| Formula | Space group | System | Functional | Remark | Result | measured |
|---|---|---|---|---|---|---|
| Au7CdInGa2 | C2 | - | r²SCAN | doubtful: it relaxed to a cell whose proportions differ from the given one's by over 8% | energy of formation -0.15 eV/atom | - |
| K2MgCoH6 | P-3m1 | (11-20) slab, 5.7 Å film | r²SCAN | - | distance between the film's outermost nuclei 4.295 Å; shortest distance between two atoms 1.553 Å | - |
| Mg2PbSnTe4 | P2/m | - | HSE06 | - | calculated band gap 0.16 eV | - |
| NaMn3O6 | C2/m | - | PBEsol | - | calculated widest gap near the Fermi level 0.828 eV; calculated gap between filled and empty levels 0.000 eV | - |
| Sc4C3 | I-43d | fluorine atom occupying a carbon lattice site, 1 in 12 | r²SCAN | - | lattice constant a 7.209 Å; mean distance from the doped site to its 4 nearest neighbours 2.340 Å; change in volume per atom 0.176 % | - |
| kesterite-type Cu2ZnSnS4 | - | bismuth atom occupying a zinc lattice site, 1 in 4 | MS1 | doubtful: it includes the strain energy of another functional's geometry | substitution energy 2.83 eV | - |
| ordered In0.5Ga0.5Te | - | lead atom occupying an indium lattice site in a sheet, 1 in 9 | LDA | doubtful | work function 4.72 eV | - |
| Sc6AlGaO2 | Fmmm | - | PBEsol | - | density of states within about 0.4 eV of the Fermi level 0.582 states/eV per atom; shear modulus (Hill average) 46.62 GPa; Young's modulus (Hill average) 120.8 GPa; highest zone-centre vibration of the computed cell 518.7 cm⁻¹; energy of mixing from Sc3GaO and Sc3AlO in the Pmmm structure 1.823 meV/atom; Poisson's ratio (Hill average) 0.295 | - |
| Mg3RuRh2Sn3 | P-62m | - | HISS | - | density of states within about 0.4 eV of the Fermi level 0.345 states/eV per atom | - |
| Sc3Ir3Ge2Si | P31m | palladium atom occupying an iridium lattice site, 1 in 9 | HSE03+SOC | - | density of states within about 0.4 eV of the Fermi level 0.280 states/eV per atom | - |
| WV2O5N | Cm | middle pair | OFR2 | doubtful: it includes the strain energy of another functional's geometry | interaction energy of the pair (negative for attraction) 0.098 eV | - |
| FeCoPtNi | R3m | (11-20) slab, 5.2 Å film | PBEsol | - | work function 4.71 eV | - |
| MgSn2O5 | Cmc2_1 | neutral oxygen monovacancy (site 4 of 5), 32-atom cell | HSE06 | - | mean outward shift of the defect site's first shell of neighbours -0.041 Å; largest shift of a host atom 0.223 Å | - |
| WCr2 | Fd-3m | titanium atom occupying a chromium lattice site, 1 in 16 | r²SCAN | - | lattice constant a 6.796 Å; mean distance from the doped site to its 6 nearest neighbours 2.475 Å; change in volume per atom 1.426 % | - |
| Hf2TiC3 | P-3m1 | - | MS-PBEl | - | density of states within about 0.4 eV of the Fermi level 0.146 states/eV per atom | - |
| InAuCuBi | P3m1 | neutral indium antisite on the bismuth site, 36-atom cell, from the pure elements | r²SCAN | - | defect formation energy -0.43 eV | - |
| Mg3Y3PtSi2 | P-62m | (10-10) slab, 12.4 Å film | SCAN+rVV10 | doubtful: it includes the strain energy of another functional's geometry | surface energy 1.49 J/m2 | - |
| marrite (AgPbAsS3) | - | - | r²SCAN | - | energy of formation -0.37 eV/atom | - |
| BaCa3La2Nb2O12 | Pm | - | SevenNet-0+D3(BJ) (machine-learned potential) | - | volume 14.9 Å³/atom | - |
| GaAlInN3 | Cc | - | MACE-MPA-0+D3(BJ) (machine-learned potential) | - | shear modulus (Hill average) 87.19 GPa; Young's modulus (Hill average) 223.5 GPa; highest zone-centre vibration of the computed cell 703.0 cm⁻¹; energy of mixing from GaAl2N3 and GaIn2N3 in the Cc structure 3.868 meV/atom; Poisson's ratio (Hill average) 0.282; Vickers hardness (empirical estimate) 13.16 GPa | - |
| SnCl2 | C2/m | neutral chlorine monovacancy (site 2 of 3), 27-atom cell | HSE06 | - | calculated widest gap near the Fermi level 1.272 eV; calculated gap between filled and empty levels 1.056 eV; net spin moment of the cell 1 μB; largest spin moment on one atom 0.261 μB | undoped SnCl2 (Pnma): band gap = 3.9 eV (300 K, diffuse reflectance) |
| NaLi2Rh3S6 | R-3 | - | PET-OMat-S (machine-learned potential) | - | volume 16.8 Å³/atom | - |
| ordered Ge0.25Si0.75 | P-4m2 | tin atom occupying a silicon lattice site (site 3 of 4), 1 in 24 | LDA | doubtful: it includes the strain energy of another functional's geometry | substitution energy 0.50 eV | - |
| MgNi2In | P4/mmm | neutral magnesium antisite on the nickel site, 32-atom cell, from the pure elements | r²SCAN+rVV10 | - | defect formation energy 0.67 eV | - |
| Fe4Co3 | R-3m | (0001) slab, 17.0 Å film | r²SCAN+rVV10 | - | net moment 2.43 μB/atom | - |
| HfTiAuCu | P4mm | - | r²SCAN | - | lattice constant a 3.302 Å; lattice constant c 6.135 Å | - |
| ZnAg5Nb2S8 | C222 | far pair | PBEsol | - | interaction energy of the pair (negative for attraction) 0.009 eV | - |
| Co2Al5 | P6_3/mmc | mercury atom occupying an aluminum lattice site (next to 6 Al and 6 Co), 1 in 20 | PBEsol | - | substitution energy 1.99 eV | - |
| Sb2TeSe4 | C2/m | - | LDA | - | energy of formation -0.09 eV/atom | - |
| Mg2SeI2 | - | isolated sheet | r²SCAN | - | ionization energy 6.48 eV | - |
| Si2CGe | Pmm2 | neutral silicon monovacancy (site 5 of 6), 48-atom cell, from the pure elements | LDA | doubtful: it includes the strain energy of another functional's geometry | defect formation energy -0.04 eV | - |
| AgIBr2 | C2/m | (100) slab, 11.0 Å film | HSE06 | - | electron affinity 4.85 eV | - |